Calculated properties

In the lab, LaPtSi (I41md) shows a band gap of 0 eV (tI12, a metal, no gap). HSE12 predicts that LaPtSi in I41md has a calculated band gap E_g of 0.00 eV.
QSGW gives ReO3-type calcium hexafluorozirconate a calculated band gap E_g of 13.29 eV.
DD-PBE0 predicts that MgHg3S4 in I-42m has a calculated band gap E_g of 1.27 eV.
As measured, In0.8Ga0.2Sb (alloy, F-43m) has a band gap of 0.23 eV (polycrystal, 300 K, electrical and optical). PBEsol predicts that ordered In0.8Ga0.2Sb in I-4 has a calculated band gap E_g of 0.00 eV.
r2SCAN0 predicts that Ca3SrGe2O8 in Pm (fixed SrCa3Sn2O8 cell) has a calculated band gap E_g of 5.04 eV.
HSE06 gives CoTa4P in I422 a calculated band gap E_g of 0.00 eV.
DD-r2SCANH predicts that Zn2Be2Se3S in Cm has a calculated band gap E_g of 3.98 eV.
HSE06 gives Cs4Cd2SeS3 in Cm a calculated band gap E_g of 3.14 eV.
GW (G0W0 from HSE06) gives K2Mg2AsP in P4mm (1 + 1 superlattice) a calculated band gap E_g of 2.67 eV.
LAK gives PtNiV6 in Pm-3 a calculated band gap E_g of 0.00 eV.
r2SCAN-L predicts that CsO4Br in F-43m has a calculated band gap E_g of 3.24 eV.
In experiments on LuVO4 (I41/amd), the band gap is 3.76 eV (optical absorption). HISS gives zircon-type lutetium orthovanadate a calculated band gap E_g of 5.39 eV.
HSE06 predicts that ordered Sn0.9Si0.1 in R3m has a calculated band gap E_g of 0.00 eV.
SCAN+rVV10 gives LiNbSe3 in R3c a calculated band gap E_g of 0.84 eV.
HSE06 gives ZrO (zirconium monoxide) in P-62m (fixed TiO cell) a calculated band gap E_g of 0.00 eV.
DD-r2SCANH gives MgCsP in P4/nmm a calculated band gap E_g of 2.41 eV.
mBEEF predicts that CrNbC2 in P4/mmm has a calculated band gap E_g of 0.00 eV.
PBEsol+D3(BJ) predicts that CdHgZn2Te4 in P-42m has a calculated band gap E_g of 0.59 eV.
HSE12s predicts that W2InYO8 in P-3m1 has a calculated band gap E_g of 5.20 eV.
In experiments on GaP0.8As0.2 (alloy, F-43m), the band gap is 2.06 eV (polycrystal, indirect, photovoltaic and luminescence). TASK gives ordered GaP0.8As0.2 in R3m a calculated band gap E_g of 2.14 eV.
MS2 predicts that Bi2PdLa in P4/nmm has a calculated band gap E_g of 0.00 eV.
r2SCANh gives RbCdBiF6 in P312 a calculated band gap E_g of 5.82 eV.
In experiments on Ba0.5Sr0.5TiO3 (alloy, Pm-3m), the optical gap is 3.05 eV (film, spin-coated at 5500 rpm on Si, annealed at 850 C, Tauc plot from reflectance). r²SCAN predicts that BaSrTi2O6 (BST50) in Fm-3m has a calculated band gap E_g of 2.21 eV.
HSE03 predicts that SrNi2Si2 in I4/mmm has a calculated band gap E_g of 0.00 eV.
r²SCAN gives CuNaS in P6_3/mmc a calculated band gap E_g of 0.76 eV.
TASK gives Al3NAs2 in I-4m2 (+4.5% biaxial strain in the (001) plane, other dimensions held) a calculated band gap E_g of 1.52 eV.
GW (G0W0 from PBEsol) gives Ag2HfI6 in R-3 a calculated band gap E_g of 2.54 eV.
ωB97X predicts that Rb2PdF3Cl in Amm2 (+6.75% shear strain between [001] and [010]) has a calculated band gap E_g of 8.99 eV.
r²SCAN predicts that PdTiGe in P-62m ((0001) biaxial strain, ε = +2.4%) has a calculated band gap E_g of 0.00 eV.
GW (G0W0 from PBE) predicts that SrLiNaSiO4 in I-4 has a calculated band gap E_g of 7.01 eV.
HSE03 predicts that GaAl3La6Ge2 in C2 has a calculated band gap E_g of 0.00 eV.
PBEsol predicts that Zn2Pb3S2Te3 in Cm has a calculated band gap E_g of 0.50 eV.